First-principles data

Ca2Cu3O5 [Immm] | DFT-PBE | mean density of states in a window of roughly ±0.2 eV centred on EF: 0.439 states/eV per atom
Ba3ZnP2S [P4/mmm, No. 123] | DFT-PBE | length of lattice vector a: 4.664 Å | lattice parameter c: 10.93 Å | volumetric mass density: 3.991 g/cc | ⟨dNN⟩: 2.749 Å | shortest Ba–neighbor distance in the first coordination shell: 3.112 Å | longest center-to-vertex distance in the Ba coordination polyhedron: 3.301 Å
Bi2AuAlSe5 [P3m1, No. 156], at the lattice parameters of Y2AuAlSe5 | rev-vdW-DF2 | calculated band gap: 0.00 eV
YAl4BN6 [P3m1, No. 156] | DFT (LDA) | calculated band gap: 2.61 eV
Pb3ZrTi2O9 [P4mm], +2.4% biaxial strain in the (100) plane, other dimensions held | DFT-PBE | ⟨dNN⟩: 2.037 Å | shortest O–neighbor distance in the first coordination shell: 1.728 Å | longest center-to-vertex distance in the O coordination polyhedron: 2.113 Å
CuAuBrI [Pmm2, No. 25], pressurized to 4.5 GPa | PET-OMAD-S (machine-learned potential) | volume per atom: 25.1 Å^3/atom
CoPdSi2 [P21, No. 4] | DFT-PBE | mean density of states in a window of roughly ±0.2 eV centred on EF: 0.426 states/eV per atom
Sn3Ge3N8 [Pm, No. 6], +1.5% (001) biaxial strain | DFT-PBEsol | longest center-to-vertex distance in the Sn coordination polyhedron: 2.074 Å | strain along the (001) plane normal: -1.201 %
Gd2RuNi2B6 [Cmmm, No. 65] | PBE+U | volume per atom: 11.1 Å^3/atom
WRuO4 [Pmmm, No. 47] | DFT-PBE | volumetric mass density: 8.709 g/cc | ⟨dNN⟩: 1.970 Å | length of lattice vector a: 2.814 Å | b: 6.876 Å | lattice parameter c: 6.877 Å | mean bond length between the Ru site and its 6 nearest neighbours: 2.028 Å
WMoS2Se2 [P-6m2, No. 187] | GFN1-xTB (tight binding) (remark: doubtful: it relaxed to a cell whose proportions differ from the given one's by over 8%) | bulk modulus B: 54 GPa
CaIn2C2 [P2/m, No. 10] | DFT-PBEsol | volume per atom: 17.6 Å^3/atom
rock-salt SrS [Fm-3m] | DFT-PBEsol (remark: without LO-TO splitting) | top zone-centre optical mode: 181 cm^-1 [experiment: zone-centre TO phonon 185 cm⁻¹]
Pb4S3Se [Cmmm], +1.5% biaxial strain in the (001) plane | PET-OMat-S (machine-learned potential) (remark: without LO-TO splitting) | top zone-centre optical mode: 209 cm^-1
PtPb4 [P4/nbm] | SCAN | mean density of states in a window of roughly ±0.2 eV centred on EF: 0.454 states/eV per atom
HfSiC2 [R3m], -1% biaxial strain in the (0001) plane | DFT-PBEsol | strain along the (0001) plane normal: 0.533 %
BaGa2H2 [P-3m1, No. 164] | SCAN | E_form: -0.51 eV atom⁻¹
Ga2AlNP2 [Imm2, No. 44] | DFT-PBE | electron band mass: 0.10 m_0
La2PbTiO6 [R-3, No. 148] | DFT-PBE (remark: doubtful) | electron band mass: 1.08 m_0
GeO2 [P213] | DFT-PBEsol | volume per atom: 16.2 Å^3/atom [experiment: GeO2 (P42/mnm): volume 9.23 Å³/atom (diffraction)]
BAlPSb [Pmm2, No. 25] | DFT-PBE | volume per atom: 19.4 Å^3/atom
BeSiCS, freestanding sheet | DFT-r2SCAN | E_form: 0.11 eV atom⁻¹
WMoSe4 [P-6m2, No. 187], under biaxial strain of +1.5% in the (0001) plane, other dimensions fixed | GFN1-xTB (tight binding) | strain-induced change in total energy: 4.840 meV/atom | average in-plane stress (tensile positive): 2.568 GPa
Ge2SSe [Pmn21, No. 31], -1% (010) biaxial strain | PBE0@PBE | calculated Eg^dir: 2.203 eV [experiment: unstrained Ge2SSe (alloy, Pnma): smallest direct gap 1.38 eV (polarised absorption and photoreflectance)]